{"compound": "KMnTe2", "space_group": "No. 119", "method": "DFT (PBE)", "net spin moment [μB/atom]": 1.00}
{"compound": "K2PtCl6-type K2SiH6", "system": "compare: mixture", "method": "RPBE", "V_RPBE [Å³/atom]": 14.88, "formation energy computed using the RPBE functional [eV atom⁻¹]": -0.118}
{"compound": "BaTcO3", "space_group": "No. 221", "method": "DFT (r2SCAN)", "volume [Å³/atom]": 13.1}
{"compound": "Ba2FeZrO6", "space_group": "No. 225", "method": "r2SCAN+U", "D_calc [g/cm³]": 6.34, "DOS at E_F [per eV per atom]": 0.142}
{"compound": "CoBr2", "space_group": "No. 58", "method": "r2SCAN+U", "max. AM spin splitting [eV]": 0.30, "mean altermagnetic spin-splitting energy ⟨ΔE⟩ [eV]": 0.052, "energy by which the lowest altermagnetic ordering is favored over its best non-AM competitor [meV per magnetic atom]": 11.4}
{"compound": "Sc2(CN2)3", "space_group": "No. 12", "method": "hybrid DFT (HSE06)", "theoretical energy gap [eV]": 4.04}
{"compound": "KCuS", "space_group": "No. 62", "method": "DFT (r2SCAN)", "volume [Å³/atom]": 29.4}
{"compound": "NaLiS", "space_group": "No. 62", "method": "r2SCAN+rVV10", "volume [Å³/atom]": 16.8}
{"compound": "Rb2MgNiF6", "space_group": "P4/mmm", "method": "r2SCAN+U", "theoretical lowest direct bandgap [eV]": 5.37}
{"compound": "ZrV2O7", "space_group": "No. 148", "method": "DFT (r2SCAN)", "net spin moment [μB/atom]": 0.00}
{"compound": "KCuMnS2", "space_group": "No. 66", "method": "DFT (PBE)", "highest magnetic moment on any atom [Bohr magnetons]": 3.47, "magnetisation μ_0M [T]": 0.00, "energy of the lowest non-ferromagnetic order relative to the ferromagnetic state [meV per magnetic atom]": -485}
{"compound": "GaTaF6", "space_group": "P-1", "method": "DFT (r2SCAN)", "E_f [eV atom⁻¹]": -2.80}
{"compound": "Ag2Se", "space_group": "No. 36", "method": "r2SCAN+rVV10", "D_calc [g/cm³]": 8.06, "energy relative to competing phases [meV/atom]": 20, "cohesive energy [eV atom⁻¹]": 3.12, "lab value": "Ag2Se (P212121): cohesive energy 2.91 eV per atom (heats of formation); Ag2Se (orthorhombic, P212121): density 8.2 g/cm³"}
{"compound": "GdCu2Si2", "space_group": "No. 139", "method": "DFT (r2SCAN)", "E_f [eV atom⁻¹]": -0.61}
{"compound": "KIn3S4", "space_group": "No. 97", "method": "r2SCAN+rVV10", "net spin moment [μB/atom]": 0.00}
{"compound": "(AsCl3)(AsOCl3)", "space_group": "No. 8", "method": "r2SCAN+rVV10", "volume [Å³/atom]": 30.1}
{"compound": "EuTiN2", "space_group": "No. 59", "method": "DFT (r2SCAN)", "D_calc [g/cm³]": 6.85, "energy relative to competing phases [meV/atom]": -138, "cohesive energy [eV atom⁻¹]": 5.77, "DOS at E_F [per eV per atom]": 0.26}
{"compound": "AcPtGe2", "space_group": "No. 63", "method": "DFT (r2SCAN)", "D_calc [g/cm³]": 10.52, "cohesive energy [eV atom⁻¹]": 5.22, "DOS at E_F [per eV per atom]": 0.336}
{"compound": "galaxite (MnAl2O4)", "system": "start: r²SCAN", "method": "DFT (r2SCAN)", "band gap of the r2SCAN starting point for G0W0 [eV]": 3.17}
{"compound": "wurtzstannite Cu2ZnSiSe4", "method": "HSEsol", "theoretical lowest direct bandgap [eV]": 1.71, "D_calc [g/cm³]": 5.36, "energy relative to competing phases [meV/atom]": -16, "lab value": "smallest direct gap 2.35 eV (wurtz-stannite, 300 K), density 5.25 g/cm³ (orthorhombic wurtz-stannite, calculated from X-ray cell)"}
{"compound": "cubic perovskite LaScO3", "space_group": "Pm-3m", "method": "DFT (PBE)", "volume [Å³/atom]": 13.5, "lab value": "LaScO3 (Pnma): volume 13.31 Å³/atom (diffraction)"}
{"compound": "galena (PbS)", "space_group": "Fm-3m", "method": "r2SCAN+rVV10", "D_calc [g/cm³]": 7.58, "cohesive energy [eV atom⁻¹]": 3.76, "lab value": "density 7.5 g/cm³ (cubic), cohesive energy 574.2 kJ/mol (298.15 K, atomisation enthalpy at 298 K)"}
{"compound": "GaB3H3", "space_group": "Fm-3m", "method": "the learned potential PET-MAD, at its own relaxed structure and not DFT's", "MLIP-relaxed volume [Å³/atom]": 10.72, "MLIP formation energy [eV atom⁻¹]": 0.092, "machine-learning force field (MLFF) energy above rival phases [meV/atom]": 220}
{"compound": "CsBiF6", "space_group": "No. 225", "method": "DFT (r2SCAN)", "net spin moment [μB/atom]": 0.00}
{"compound": "BaSrI4", "space_group": "No. 6", "method": "r2SCAN+rVV10", "volume [Å³/atom]": 44.8}
{"compound": "Ba2Sc2O5", "space_group": "No. 46", "method": "DFT (r2SCAN)", "D_calc [g/cm³]": 5.03, "energy relative to competing phases [meV/atom]": 33, "cohesive energy [eV atom⁻¹]": 6.33}
{"compound": "SrNiGe", "space_group": "P63/mmc", "method": "DFT (r2SCAN)", "modulus of rigidity [GPa]": 22, "modulus of elasticity in tension [GPa]": 60}
{"compound": "demicheleite-(Cl) (BiSCl)", "method": "r2SCAN+rVV10", "theoretical lowest direct bandgap [eV]": 2.22, "lab value": "band gap 1.89 eV (SbSI type)"}
{"compound": "Sc2IrO6", "space_group": "No. 136", "method": "DFT (r2SCAN)", "volume [Å³/atom]": 11.7}
{"compound": "KLaGeSe4", "space_group": "No. 4", "method": "DFT (PBE)", "net spin moment [μB/atom]": 0.00}
{"compound": "SiS2", "space_group": "No. 98", "method": "HSE06+D3", "volume [Å³/atom]": 20.9, "lab value": "SiS2 (I-42d): volume 21.34 Å³/atom (diffraction)"}
{"compound": "D1a WNi4", "method": "DFT (PBE)", "volume [Å³/atom]": 11.7, "lab value": "volume 11.67 Å³/atom (diffraction)"}